1. Ca2Ti2SnO8 in C2/m, -1.5% uniaxial strain along [001]: MACE-MPA-0+D3(BJ) (machine-learned potential) E(ε) − E(0) 1.608 meV atom⁻¹, σ_uniaxial (tensile > 0) -2.616 GPa
2. Na2LiNiH6 in Fm-3m, at 9 GPa: DFT-r2SCAN cell length a 6.683 Å, density 2.618 g/cm³, mean nearest-neighbour distance 1.732 Å, minimum first-shell coordination distance d_min of Na 2.366 Å, maximum first-shell bond length around sodium 2.366 Å, volumetric strain -13.98 %
3. Sc2NiB4 in Ibam: BEEF-vdW (remark: doubtful: it includes the strain energy of another functional's geometry) formation energy from the elements 0.0 eV atom⁻¹
4. La3CuSnSe7 in P6_3, +2% biaxial strain in the (0001) plane: DFT-r2SCAN E(ε) − E(0) 4.945 meV atom⁻¹, average in-plane normal stress (+ tensile, − compressive) 1.528 GPa
5. ZrSn4S4Se6 in P3m1: PET-OMat-S+D3(BJ) (machine-learned potential) minimum optical phonon frequency ω_min at the Γ point (imaginary modes negative) 13.42 cm-1
6. ordered Ba0.5Sr1.5Mg2Bi2S in Amm2: SevenNet-l3i5 (machine-learned potential) (remark: without LO-TO splitting) highest phonon wavenumber at q = 0 (without LO–TO splitting) 401 cm-1
7. ordered NbReSe2.5Te1.5 in P3m1, on the lattice of Pt2Re2Se5Te3: DFT-HSE06 calculated E_gap 0.0 eV
8. Mg4Co2NiZn in R-3m: SevenNet-l3i5 (machine-learned potential) elastic constant C44 20.75 GPa, Poisson's ratio νH in the Hill approximation 0.374, longitudinal acoustic velocity (polycrystalline average) 4.639 km s⁻¹, polycrystalline shear wave velocity 2.082 km s⁻¹, Debye temperature derived from elastic moduli 283.8 K
9. Pt4CuZn3 in I4/mmm: DFT-r2SCAN mean atomic volume 14 A^3/atom
10. Al5GaPN2Sb3 in Cm: SG4 mean atomic volume 20 A^3/atom
11. cubic perovskite BaFeO3, -2.4% uniaxial strain along [111]: PET-OMat-S (machine-learned potential) mean atomic volume 13 A^3/atom; vs measured: unstrained BaFeO3 (R3m): volume = 13.08 Å³/atom (293 K, diffraction)
12. Pb4Sn2S3Se3 in Cm: optB88-vdW formation energy from the elements -0.6 eV atom⁻¹
13. Si2CGe in Cm, -0.75% biaxial strain in the (001) plane: DFT-r2SCAN density of states N(E) averaged over approximately EF ± 0.4 eV 0.101 states/eV per atom, E(ε) − E(0) 1.418 meV atom⁻¹, average in-plane normal stress (+ tensile, − compressive) -1.912 GPa
14. Mg4Zr4CuPd7 in Cm: DFT-r2SCAN calculated E_gap 0.0 eV
15. TaCo2 in Fd-3m: DFT-r2SCAN density of states N(E) averaged over approximately EF ± 0.2 eV 0.784 states/eV per atom, spin polarisation in the vicinity of the Fermi level 23.39 %, largest on-site spin moment 1.460 Bohr magnetons
16. ZrSiC2 in P3m1, +0.75% biaxial strain in the (0001) plane: revTPSS electron effective mass m* 0.33 mₑ
17. GeSi11 in P31m: revTPSS electron effective mass m* 0.27 mₑ
18. Sc2IrRuCo4C2 in I4/mmm: PET-OMat-S (machine-learned potential) elastic constant C44 87.48 GPa, Poisson's ratio νH in the Hill approximation 0.293, longitudinal acoustic velocity (polycrystalline average) 6.223 km s⁻¹, polycrystalline shear wave velocity 3.368 km s⁻¹, Debye temperature derived from elastic moduli 488.3 K
19. VNbS2Se2 in P-3m1: DFT (LDA) density of states N(E) averaged over approximately EF ± 0.2 eV 0.675 states/eV per atom, largest on-site spin moment 0.000 Bohr magnetons
20. La3ZnN in P4/mmm: SCAN+rVV10 density of states N(E) averaged over approximately EF ± 0.2 eV 0.869 states/eV per atom
21. Ni2Fe3Co2 in Imm2: DFT-r2SCAN (remark: doubtful: it relaxed to a cell whose proportions differ from the given one's by over 8%) formation energy from the elements 0.0 eV atom⁻¹
22. Ge2In2S5 in P-3m1: r2SCAN+rVV10 mean atomic volume 21 A^3/atom
23. monoclinic benzene (C6H6): rVV10 minimum optical phonon frequency ω_min at the Γ point (imaginary modes negative) 41.05 cm-1
24. L-LiTa3O8: optB88-vdW (remark: doubtful) hole effective mass (harmonic mean over directions) 2.180 mₑ
25. Ca2HfBiO6 in R3, +2% uniaxial strain along [1-100]: DFT-PBEsol mean atomic volume 14 A^3/atom
26. Hf2NbS3Te3 in P3m1: r2SCAN+D3(BJ) density of states N(E) averaged over approximately EF ± 0.2 eV 0.473 states/eV per atom
27. C4Cl6 in C2/m, at 3 GPa: HSE06+D3 mean atomic volume 19 A^3/atom
28. MnRuRhGe in F-43m, -2% biaxial strain in the (001) plane: DFT (LDA) mean atomic volume 13 A^3/atom
29. Pd3Cu7 in C2/m, +2.4% uniaxial strain along [001]: MACE-MPA-0 (machine-learned potential) E(ε) − E(0) 3.147 meV atom⁻¹, σ_uniaxial (tensile > 0) 3.020 GPa
30. ScHfTi5Nb in Amm2: MACE-MPA-0 (machine-learned potential) mean atomic volume 19 A^3/atom
31. tetrafluorogermane in Fdd2: PBEsol+D3 (remark: doubtful: it relaxed to a cell whose proportions differ from the given one's by over 8%) mean atomic volume 15 A^3/atom; vs measured: GeF4 (I-43m): volume = 16.50 Å³/atom (diffraction)
32. Sc2AuGa3 in P3m1: DFT-PBEsol mean atomic volume 18 A^3/atom